DFT results

TaSe2, neutral Ta vacancy in a sheet, 36-atom cell, Se-rich by PET-MAD-S 1.6 (machine-learned potential) => formation energy E_f 0.06 eV
tetragonal LaRuSi (space group P4/nmm, no. 129), germanium at the silicon position (Ge_Si), 1 of 8 replaced by DFT (PBE) => ΔE_sub 0.32 eV
BN, sheet by HSE06 hybrid DFT => calculated bandgap 5.62 eV
cubic barium stannate (space group Pm-3m, no. 221) by DFT (PBE) => average volume per atom 14.5 Å³ per atom; vs experiment: volume 13.87 Å³/atom (diffraction)
rhombohedral ordered In₀.₅GaAl₀.₅O₃ (space group R3, no. 146), germanium at the aluminum position (Ge_Al), 1 of 4 replaced by DFT-LDA (remark: doubtful: it includes the strain energy of another functional's geometry) => ΔE_sub 5.04 eV
α-quartz SiO2 (space group P3121) by DFT (PBEsol) => a 4.958 Å, c 5.453 Å, ρ 2.578 g/cm^3, average nearest-neighbor distance 1.621 Å, minimum nearest-neighbour distance 1.621 Å; vs experiment: a = 4.903, c = 5.393 Å (quartz), density 2.6 g/cm³ (quartz, citrine variety)
cristobalite-like boron arsenate, (100) surface, t_film = 4.6 Å by PBE0@PBE => calculated smallest direct gap 5.445 eV
CuPt-ordered Al₀.₅Ga₀.₅As (space group R3m, no. 160), (11-20) surface, t_film = 12.2 Å by PET-OMat-S (machine-learned potential) => surface energy σ 0.63 J m⁻²
trigonal FeCo₂ (space group P-3m1, no. 164), (0001) surface, t_film = 12.3 Å by DFT (PBE) => average nearest-neighbor distance 2.499 Å, slab thickness between the outermost nuclei 10.25 Å, minimum nearest-neighbour distance 2.486 Å
orthorhombic tin selenide (space group Pnma, no. 62) by HSE06@PBE => calculated bandgap 0.96 eV; vs experiment: band gap 0.98 eV (orthorhombic layered, 80 K, optical absorption)
TiPtSiGe (space group Pmn21), (100) surface, 7.3 Å film by DFT (PBE) => work function 4.37 eV
monoclinic W₂MoS₃Se₃ (space group Cm, no. 8), isolated sheet, number of layers: 2 by HSE06@PBE (remark: doubtful) => ionisation energy 5.46 eV
α-gallium fluoride, neutral fluorine self-interstitial (Fᵢ), supercell size: 32 atoms by HSE06@PBE => calculated highest occupied to lowest unoccupied eigenvalue gap 4.544 eV, total spin magnetic moment of the cell 1 Bohr magnetons, maximum site-projected spin moment 0.535 Bohr magnetons
tetragonal ordered SrZr₀.₅Ti₀.₅O₃ (space group P4/m, no. 83) by MACE-MPA-0+D3(BJ) (machine-learned potential) => θD^el 612.6 K
tetragonal CsMnP (space group P4/nmm, no. 129), (100) surface, t_film = 9.5 Å by DFT-LDA (remark: doubtful: it includes the strain energy of another functional's geometry) => surface energy σ 0.68 J m⁻²
Li2MnO2 (space group P-3m1), (0001) surface, 10.5 Å film by DFT (PBEsol) => ionisation energy 1.75 eV
trigonal CoRhAl (space group P3m1, no. 156), (11-20) surface, t_film = 4.0 Å by DFT (PBEsol) => magnetic moment per atom 0.61 μB per atom
hexagonal zinc telluride (space group P6₃mc, no. 186), (10-10) surface, t_film = 11.1 Å by DFT (PBEsol) => surface energy σ 0.39 J m⁻²; vs experiment: ZnTe (F-43m): surface energy 0.56 J/m² ((110) face, fracture energy, fracture experiments)
InGa3Te2Se2 (space group P3m1), Pb substituting for Ga (next to 1 Ga and 3 Te), 1 in 12 by DFT-LDA (remark: doubtful: the moment doesn't fit the electron count, so bands are partly filled on this k-mesh) => total spin magnetic moment of the cell 0.520 Bohr magnetons, maximum site-projected spin moment 0.083 Bohr magnetons
YInSSe₂, isolated sheet by HSEsol (remark: doubtful) => EA 5.17 eV
rhombohedral chromium silicon telluride (space group R-3, no. 148) by rev-vdW-DF2 => a 6.813 Å, c 20.41 Å, ρ 5.620 g/cm^3, average nearest-neighbor distance 2.540 Å, average interlayer spacing 6.805 Å; vs experiment: a = 6.761, c = 20.665 Å (trigonal layered van der Waals, 300 K, hexagonal setting, synchrotron powder XRD), density 5.621 g/cm³ (hexagonal, calculated from X-ray cell)
trigonal Ta₂W₃C₂N₃ (space group P3m1, no. 156), hydrogen at the nitrogen position (H_N) (site 1 of 3), doped with 16.7% hydrogen by DFT (PBE) => density of states within about 0.4 eV of the Fermi energy 0.207 states/eV per atom
ZrTa4C5 (space group C2/m), neutral Ta vacancy (site 2 of 2), 30-atom cell by DFT-LDA => density of states within about 0.4 eV of the Fermi energy 0.288 states/eV per atom
α-quartz germanium dioxide, (0001) surface, t_film = 7.5 Å by DFT-LDA => surface energy σ 0.98 J m⁻²